First-principles data

cubic Al6BGaN8 in F-43m, no. 216, at 4.5 gigapascals by PET-MAD-S 1.6 (machine-learned potential) -> volume per atom 9.8 Å3/atom
monoclinic Al2InN6Y3 in C2/m, no. 12 by PET-MAD-S 1.6 (machine-learned potential) -> volume per atom 12.5 Å3/atom
monoclinic germanium tetrachloride in C2/c, no. 15, at 3 gigapascals by r2SCAN+D3(BJ) -> volume per atom 23.5 Å3/atom [experiment: GeCl4 (P21/c) at ambient pressure: volume = 29.76 Å³/atom (193 K, diffraction)]
rhombohedral thallium bismuth telluride in R3m, no. 160 by HISS -> volume per atom 35.6 Å3/atom
rhombohedral rhodium in R-3m, no. 166 by HSE12 -> volume per atom 13.5 Å3/atom [experiment: Rh (Fm-3m): volume = 13.75 Å³/atom (diffraction)]
L12 Pd3Ti by rVV10 -> volume per atom 15.4 Å3/atom [experiment: volume = 13.94 Å³/atom (diffraction)]
orthorhombic ordered Cs0.5Rb0.5AuF4 in Imm2, no. 44 by BEEF-vdW -> volume per atom 20.6 Å3/atom
Sr2STe in P4/mmm by WC -> volume per atom 31.8 Å3/atom
W2Nb in Cmmm by PBEsol -> volume per atom 16.2 Å3/atom
rhombohedral ordered BaS0.5Te0.5 in R3m, no. 160 by PBEsol -> volume per atom 36.4 Å3/atom
Ga5AlPSb5 in P3m1 by PBEsol -> volume per atom 27.2 Å3/atom
ZrIrZnIn in F-43m by r²SCAN -> volume per atom 17.3 Å3/atom